DFT (PBEsol) predicts that B2 CoAl has a DOS within ~0.2 eV of EF of 0.466 states/eV per atom, a Voigt–Reuss–Hill shear modulus of 118.9 GPa, a polycrystalline Young's modulus (Hill) of 296.3 GPa, an elastic constant C11 of 303.9 GPa, an elastic constant C12 of 139.6 GPa and an elastic constant C44 of 152.4 GPa. Experiment gives it a Young's modulus of 300 GPa. DFT (PBE) predicts that Sn7Si5 in P3m1 (at 1 GPa) has a DOS within ~0.4 eV of EF of 0.190 states/eV per atom. MACE-MPA-0 (machine-learned potential) predicts that monoclinic Al4YN5 in C2/m (remark: without LO-TO splitting) has a highest Γ-point phonon frequency of 723 1/cm. PBE+D3(BJ) predicts that monoclinic BiSbSe2Te in C2/m has a shortest center-to-vertex distance in the Te coordination polyhedron of 3.164 Å and a longest Te–neighbour distance in the first coordination sphere of 3.193 Å. PBE+D3(BJ) predicts that trigonal Cd2BaP2 in P-3m1 (at 6 GPa) has an effective mass of electrons of 0.34 m_0. DFT (PBEsol) gives a sheet of As2Se3 (on the lattice of As2S3) a reciprocal of the direction-averaged inverse hole effective mass of 0.406 m_0. SevenNet-l3i5 (machine-learned potential) predicts that orthorhombic ZnHgCdTe3 in Imm2 has a Voigt–Reuss–Hill shear modulus of 14.07 GPa, a polycrystalline Young's modulus (Hill) of 37.46 GPa, a ν (Hill average) of 0.331, a polycrystalline longitudinal sound velocity of 3.006 km s⁻¹, a transverse wave speed cT in a polycrystalline solid of 1.511 km s⁻¹ and a Debye temperature ΘD from the average sound velocity of 155.5 K. LAK gives tetragonal ZnHgOsCr in P4mm (at 8 GPa) a net magnetization of 0.82 μB/atom. WC predicts that C54-titanium disilicide (at 12 GPa) has a V/N of 13.0 A^3/atom. In the lab, TiSi2 (Fddd) at ambient pressure shows a volume of 14.14 Å³/atom (diffraction). DFT (PBE) gives LaYAl2O6 in R32 a V/N of 10.8 A^3/atom. DFT (PBE) predicts that ScAsGa4Al2N8 in I-4m2 has a DOS within ~0.4 eV of EF of 0.069 states/eV per atom. PET-OMat-S (machine-learned potential) predicts that tetragonal PbGeSeTe in P4/mmm has a bulk modulus B0 of 46 GPa. PBE+D3(BJ) predicts that monoclinic indium monotelluride in C2/m (remark: doubtful: the gap is so narrow that the bands may be crossed or inverted) has a calculated Eg^dir of 0.222 eV. Experiment gives InTe (tetragonal TlSe-type, I4/mcm) a band gap of 0.4 eV (77 K, scanning tunnelling spectroscopy). DFT-LDA gives K2NiAs2 in Cmcm (+1.2% biaxial strain in the (100) plane) a total energy per atom referenced to zero strain of 1.294 meV/atom and an average in-plane stress (σxx + σyy)/2 (tensile > 0) of 0.759 GPa. HSE06 hybrid DFT predicts that Ta3VO10 in Pm (at 6 GPa) has a calculated VBM–CBM gap of 2.47 eV. PET-OMat-S (machine-learned potential) predicts that TiCo in Pm-3m (at 4 GPa) has a V/N of 12.9 A^3/atom. DFT (PBE) predicts that hexagonal rhodium germanide in P63/mmc has a theoretical density of 8.985 g cm⁻³, an average nearest-neighbor distance ⟨dNN⟩ of 2.534 Å, a lattice parameter a of 3.663 Å, a c-axis length of 5.584 Å and a shortest Rh nearest-neighbor distance of 2.534 Å. In experiments on RhGe (orthorhombic, Pnma), the density is 9.7 g/cm³. HSE06@PBE gives orthorhombic SnC2O6 in C222 a calculated Eg^dir of 4.280 eV. MACE-MPA-0 (machine-learned potential) gives monoclinic Al2Ga4P5Sb in Cm ((010) in-plane biaxial strain of +0.8%) a V/N of 22.4 A^3/atom. CHGNet 0.3.0 (machine-learned potential) predicts that monoclinic Ni4B3 ((100) in-plane biaxial strain of +1%) has a total energy per atom referenced to zero strain of 0.538 meV/atom and an average in-plane stress (σxx + σyy)/2 (tensile > 0) of 0.995 GPa. HSEsol predicts that hexagonal ZrSiC2 in P63mc has a calculated Eg^dir of 1.242 eV. DFT (PBE) predicts that hexagonal MoZrN2 in P-6m2 ((0001) in-plane biaxial strain of -0.75%) has a DOS within ~0.2 eV of EF of 0.247 states/eV per atom, a total energy per atom referenced to zero strain of 2.247 meV/atom and an average in-plane stress (σxx + σyy)/2 (tensile > 0) of -4.328 GPa. PBE0+D3(BJ)-ATM gives tetragonal VTaSc2O8 in I-4 a calculated Eg^dir of 4.856 eV. PET-OMat-S (machine-learned potential) predicts that rhombohedral Ti2CSi in R-3m has a min. optical phonon freq. at Γ (imag. as negative) of 198.2 1/cm. GFN1-xTB (tight binding) predicts that rhombohedral Ti6HfC7 in R-3m ((0001) in-plane biaxial strain of -4.5%) has a total energy per atom referenced to zero strain of 69.54 meV/atom and an average in-plane stress (σxx + σyy)/2 (tensile > 0) of -26.50 GPa. TASK predicts that trigonal Zn2MgSe3 in P3m1 has an effective mass of electrons of 0.19 m_0. DFT (PBEsol) predicts that tetragonal GaCuMnCr in P4mm (at 12 GPa) has a DOS within ~0.4 eV of EF of 0.503 states/eV per atom and a maximum local spin moment of 3.000 μ_B. PBE+U gives Ba5V3Mn2O15 in P-3m1 a maximum local spin moment of 4.250 μ_B. rSCAN predicts that orthorhombic SnGe in Pmna ((001) in-plane biaxial strain of +1%) has a V/N of 29.2 A^3/atom. r2SCAN meta-GGA gives rhombohedral CdHgSTe in R3m a V/N of 30.4 A^3/atom. GLLB-SC gives tetragonal zirconia in P42/nmc ((001) in-plane biaxial strain of +2.4%) a calculated Eg^dir of 6.671 eV. When ZrO2 (tetragonal, P42/nmc) is measured, the smallest direct gap is 5.87 eV (film, nanostructure, 5 nm layers in Al2O3 nanolaminate, Al2O3 absorption subtracted, optical transmission and reflection). PET-OMat-S (machine-learned potential) gives PbSi3CGe3 in R3m a min. optical phonon freq. at Γ (imag. as negative) of 53.07 1/cm.